First-principles data

* tetragonal Cr$_4$Ru (space group I4/m, No. 87), biaxial ε$_∥$ = -1%, (100) plane: DFT-r2SCAN volume 11.6 Å³/atom
* Mn2B (space group I4/mcm), at 2 GPa: PET-OMAD-S (machine-learned potential) volume 8.4 Å³/atom; vs measured: Mn2B (I4/mcm) at ambient pressure: volume 9.29 Å³/atom (diffraction)
* monoclinic BaTl$_4$Sb$_2$ (space group C2/m, No. 12): DFT-PBEsol volume 31.8 Å³/atom
* C11b Ti$_2$Pd: BEEF-vdW volume 16.3 Å³/atom; vs measured: volume 16.00 Å³/atom (diffraction)
* beta-CoAl: WC volume 11.4 Å³/atom
* anatase TiO2 (space group I41/amd), -2% biaxial strain in the (001) plane: DFT-r2SCAN volume 11.4 Å³/atom; vs measured: unstrained TiO2 (I41/amd): volume 11.36 Å³/atom (diffraction)
* tetragonal Ir$_3$Co$_4$Pt (space group P4mm, No. 99): DFT-r2SCAN (remark: doubtful) volume 12.9 Å³/atom
* hexagonal GeCN$_2$ (space group P6$_3$/mmc, No. 194): DFT-r2SCAN volume 13.5 Å³/atom
* Ti2Pd2GeSi (space group Pmc21): DFT-r2SCAN volume 15.1 Å³/atom
* orthorhombic Ni$_3$Fe$_2$Co$_2$ (space group Imm2, No. 44): DFT-PBEsol volume 10.6 Å³/atom
* monoclinic Mg$_2$CdZnTe$_4$ (space group Cm, No. 8): DFT-HSE06 volume 32.9 Å³/atom
* monoclinic C$_8$H$_{10}$N$_2$ (space group P2$_1$/c, No. 14): HSE06+D3(BJ) volume 8.9 Å³/atom; vs measured: volume 9.35 Å³/atom (295 K, diffraction)